Simulation summary

PET-MAD-S 1.6 (machine-learned potential) predicts that rhombohedral CsScS2 [R-3m, no. 166] has an atomic volume of 26 Å^3/atom.
DFT (LDA) gives rhombohedral YLiSTe [R-3m, no. 166] an atomic volume of 24 Å^3/atom.
DFT-r2SCAN gives trigonal ordered Rb0.5Na0.5ZnSb [P-3m1, no. 164] an atomic volume of 29 Å^3/atom.
PET-MAD-S 1.6 (machine-learned potential) predicts that trigonal LiScSTe [P3m1, no. 156] has an atomic volume of 24 Å^3/atom.
DFT-HSE06 gives tetragonal Mg4La5Y3 [I4/mmm, no. 139] an atomic volume of 32 Å^3/atom.
PET-OMat-S (machine-learned potential) predicts that orthorhombic SrAuP [Cmc21, no. 36] has an atomic volume of 25 Å^3/atom.
DFT-r2SCAN gives Al4Sb3As [R-3m] (at 4.5 GPa) an atomic volume of 21 Å^3/atom.
DFT-HSE06 predicts that tetragonal Cr4Ga [I4/m, no. 87] has an atomic volume of 12 Å^3/atom.
r2SCAN+SOC gives orthorhombic ordered YTe0.75Se1.25 [Fmm2, no. 42] an atomic volume of 25 Å^3/atom.
DFT-PBEsol gives rhombohedral KNa2Au3SbP [R3m, no. 160] an atomic volume of 24 Å^3/atom.
PET-OMAD-S (machine-learned potential) gives tetragonal ZrAg2In [P4mm, no. 99] an atomic volume of 19 Å^3/atom.
SevenNet-l3i5 (machine-learned potential) predicts that kyawthuite (SbBiO4) [C2/c, no. 15] has an atomic volume of 14 Å^3/atom. Experimentally, SbBiO4 (C2/c) has a volume of 12.86 Å³/atom (293 K, diffraction).